Calculations on tetragonal Au6NiPd in #139 (ε_biax = -2% in the (001) plane) with vdW-DF3-opt1 yield a N(E) within ~0.2 eV of E_F of 0.516 states/eV per atom.
Calculations on rhombohedral SnTiZrS6 in #148 (R-3 chemical order, 100% hetero-pairs) with rev-vdW-DF2 yield an E_f of -1.2 eV per atom.
With vdW-DF-C09, we obtain for hexagonal KAs4N3O6 in #191 a computed band gap of 2.7 eV.
With MACE-MPA-0 (machine-learned potential), we obtain for tetragonal CdAg2SiO4 in #82 (remark: without LO-TO splitting) a highest Γ-point phonon frequency of 793 cm^-1.
Calculations on trigonal As3TeS2 in #164 with HSE06+D3(BJ) (remark: doubtful: it includes the strain energy of another functional's geometry) yield an E_f of 0.0 eV per atom.
Calculations on orthorhombic Sc5SeS4 in #71 (uniaxial strain ε = -1% along [100]) with r²SCAN yield a lattice constant a of 3.682 Å, a length of lattice vector b of 5.270 Å, a lattice constant c of 18.70 Å, a mass per unit volume of 3.954 g cm⁻³, an average nearest-neighbor distance of 2.594 Å and a shortest center-to-vertex distance in the S coordination polyhedron of 2.563 Å.
Calculations on rhombohedral NbTaTe4 in #160 with SCAN+rVV10 yield a mean atomic volume of 26 Å³/atom.
Calculations on rutile tantalum dioxide (ε_biax = -1.2% in the (110) plane) with TPSS yield a N(E) within ~0.2 eV of E_F of 0.360 states/eV per atom.
Calculations on monoclinic C12H9NOS2 in #14 with rVV10 (remark: doubtful: the cell isn't fully relaxed) yield a hole conductivity effective mass (directional harmonic mean) of 1.869 m_0.
Calculations on rhombohedral Sn4STe3 in #160 with r²SCAN yield an E_f of -0.3 eV per atom.
With PBEsol, we obtain for tetragonal PbAgLiN2 in #115 a shear modulus (VRH average) of 34.69 GPa, a VRH-averaged elastic modulus E of 91.58 GPa, a single-crystal elastic constant C11 of 141.6 GPa, a single-crystal elastic constant C12 of 86.83 GPa, a single-crystal elastic constant C13 of 54.12 GPa and a single-crystal elastic constant C33 of 108.8 GPa.
With r²SCAN, we obtain for monoclinic Mo2W2P5As3 in #8 a N(E) within ~0.4 eV of E_F of 0.193 states/eV per atom.
Calculations on Pt2Ni3IrAl6 in Amm2 with HSE06 yield a N(E) within ~0.4 eV of E_F of 0.276 states/eV per atom.
With r²SCAN, we obtain for Ba2RhPdSn4 in Amm2 (at 3 GPa) a lattice constant a of 7.648 Å, a length of lattice vector b of 4.375 Å, a lattice constant c of 12.43 Å, a mass per unit volume of 7.657 g cm⁻³, an average nearest-neighbor distance of 2.884 Å and a shortest center-to-vertex distance in the Sn coordination polyhedron of 2.720 Å.
With PBEsol, we obtain for tetragonal Al2CuAgS4 in #121 (pressure: 5 GPa) a hole conductivity effective mass (directional harmonic mean) of 0.541 m_0.
With PBE0-1/3, we obtain for monoclinic YLa7O12 in #6 (pressure: 6 GPa) a computed band gap of 5.1 eV.
With optB88-vdW, we obtain for hexagonal tin (Sn) in #194 a single-crystal elastic constant C33 of 69.81 GPa, a single-crystal elastic constant C44 of 17.36 GPa, a Poisson's ratio (Voigt–Reuss–Hill average) of 0.242, a Vickers hardness (empirical model) of 3.085 GPa, a v_L (polycrystal) of 3.380 km s⁻¹ and a transverse sound velocity v_t of the polycrystalline aggregate of 1.972 km s⁻¹. Experimentally, Sn (I41/amd) has a Poisson's ratio of 0.36, a Vickers hardness of 0.049 GPa (typical value) and a longitudinal speed of sound of 3.3 km/s (isotropic). Experimentally, Sn (β-Sn (white), I41/amd) has a transverse speed of sound of 1650 m/s (293 K).
Calculations on FeCoSi in P3m1 (+2% biaxial strain in the (11-20) plane, other dimensions held) with r²SCAN yield a magnetization M of 1.0 μB/atom.
With PET-OMat-S (machine-learned potential), we obtain for Fe7Re6 in R-3m a shear modulus (VRH average) of 129.8 GPa, a VRH-averaged elastic modulus E of 333.4 GPa, a single-crystal elastic constant C11 of 445.6 GPa, a single-crystal elastic constant C12 of 175.6 GPa, a single-crystal elastic constant C13 of 152.7 GPa and a single-crystal elastic constant C33 of 465.8 GPa.
Calculations on MgHgSi2As4 in Fmm2 with PET-OMAD-S (machine-learned potential) yield a mean atomic volume of 24 Å³/atom.
Calculations on Zn2CuGaSe4 in Amm2 with HSE06 yield a computed band gap of 0.2 eV.
With SevenNet-l3i5 (machine-learned potential), we obtain for orthorhombic HgMg3Se4 in #25 a shear modulus (VRH average) of 16.78 GPa, a VRH-averaged elastic modulus E of 44.58 GPa, a Poisson's ratio (Voigt–Reuss–Hill average) of 0.329, a v_L (polycrystal) of 3.877 km s⁻¹, a transverse sound velocity v_t of the polycrystalline aggregate of 1.959 km s⁻¹ and a Debye temperature derived from elastic moduli of 215.3 K.
Calculations on orthorhombic NiFeB2 in #74 with r2SCAN+rVV10 yield a N(E) within ~0.2 eV of E_F of 0.340 states/eV per atom, a spin polarization near the Fermi level of -32.57 % and a largest local magnetic moment (spin contribution) of 1.148 μ_B.
With MACE-MPA-0 (machine-learned potential), we obtain for tetragonal Ta2TiYO8 in #82 a lowest zone-center optical phonon frequency (negative if imaginary) of -40.24 cm^-1.